DFT results

compound	space group	case	theory	remark	result	measured
cubic WCo3	Pm-3m, #221	-	PBEsol	-	mass density 13.38 g/cm³; average nearest-neighbour interatomic distance 2.511 Å; unit-cell parameter a 3.550 Å; average distance from the W site to its 12 nearest neighbors 2.511 Å	-
cubic Cu2O	Pn-3m, #224	-	PBE	without LO-TO splitting	ω_max(Γ) 609 cm⁻¹	highest zone-centre phonon = 605 cm⁻¹ (cuprite, single crystal, infrared reflectance with Kramers-Kronig transformation)
wurtzite ZnS	P63mc, #186	-2.4% biaxial strain in the (0001) plane	Stillinger-Weber (force field)	-	atomic volume 19.4 Å³/atom	unstrained ZnS (P63mc): volume = 19.81 Å³/atom (diffraction)
GeSe	-	two-dimensional structure, -1.5% biaxial strain in its plane	RPBE	doubtful: it relaxed to a cell whose proportions differ from the given one's by over 8%	min. optical phonon freq. at Γ (imag. as negative) 65.43 cm⁻¹	-
orthorhombic YSc6InN8	Pmm2, #25	+0.75% biaxial strain in the (001) plane	PBE	-	harmonic mean of the directional hole effective masses 0.399 m₀; E_strained − E_unstrained 1.656 meV/atom; mean in-plane stress σ∥ (positive = tensile) 3.079 GPa	-
monoclinic VW2CN2	Cm, #8	+1.5% biaxial strain in the (010) plane	PBEsol	-	atomic volume 9.8 Å³/atom	-
tetragonal Cs3CoBr5	I4/mcm, #140	+1% biaxial strain in the (001) plane	PBE	-	atomic volume 42.0 Å³/atom	unstrained Cs3CoBr5 (I4/mcm): volume = 37.39 Å³/atom (diffraction)
orthorhombic Mn2CoNi	Pmmm, #47	-	WC	-	total magnetic moment per atom 0.00 μB per atom	-